Task: estimate the PET-OMAD-S (machine-learned potential) result for Cu2S2Sr (I4/mmm).
Answer: volume per atom 17.2 Å3/atom

Q: What does r²SCAN give for Ba3Mg2Cu2As4 (P-3m1)?
A: The D_calc is 5.170 g/cm³, the mean nearest-neighbour distance is 2.812 angstrom, the unit cell dimension a is 4.405 angstrom, the lattice parameter c is 16.96 angstrom and the mean distance between the As site and its first-shell neighbors is 2.621 angstrom.

Q: What does N12 give for Al2As5In4N (P3m1) (-3% (0001) biaxial strain)?
A: The volume per atom is 22.7 Å3/atom.

Task: estimate the PBEsol result for FeLaSi2 (Cmcm).
Answer: average DOS within approximately ±0.2 eV of the Fermi level 0.573 states/eV per atom

Q: What does PET-OMat-S (machine-learned potential) give for CoMn6Ni4Pt (Amm2)?
A: The min. optical phonon freq. at Γ (imag. as negative) is 101.9 cm-1.

Q: What does HSE06 give for GaNiPdSiSr (Pma2)?
A: The average DOS within approximately ±0.4 eV of the Fermi level is 0.451 states/eV per atom.

Q: What does HSE06 give for HgMgTe3Zn (Imm2)?
A: The calculated minimum vertical band gap is 1.495 eV.

Task: estimate the rev-vdW-DF2 result for HfS3SeSn (Cm) ([010] axis strained uniaxially by -2.4%).
Answer: average DOS within approximately ±0.2 eV of the Fermi level 0.155 states/eV per atom, strain energy 4.118 meV per atom and uniaxial stress (tension positive) -2.487 GPa

Q: What does r²SCAN give for Hf4MoNb4 (I4/mmm)?
A: The volume per atom is 19.4 Å3/atom.

Task: estimate the DD-RSH-CAM result for K2O9Ti4 (C2/m).
Answer: calculated minimum vertical band gap 6.719 eV
As measured, K2O9Ti4 (C2/m) has a band gap of 3.54 eV (optical absorption edge).

Task: estimate the PBEsol result for Mo6TaZr (Amm2) (remark: doubtful).
Answer: average DOS within approximately ±0.2 eV of the Fermi level 0.503 states/eV per atom

Q: What does r²SCAN give for MgMo5Se8 (F-43m)?
A: The VRH shear modulus G is 31.90 GPa, the E_Hill is 87.09 GPa, the C11 is 145.6 GPa, the C12 is 88.36 GPa and the C44 is 34.32 GPa.

Q: What does r2SCAN+rVV10 give for PbTe2Zn (Amm2)?
A: The formation energy from the elements is -0.24 eV per atom.

Task: estimate the HSE06 result for BeCdSnO4 (I-4).
Answer: formation energy from the elements -1.76 eV per atom

Q: What does PBEsol+SOC give for InMn2O6Ta (R3)?
A: The net magnetic moment μ is 0.00 μB/atom.

Task: estimate the r²SCAN result for Mo2Se (P-3m1).
Answer: average DOS within approximately ±0.2 eV of the Fermi level 0.783 states/eV per atom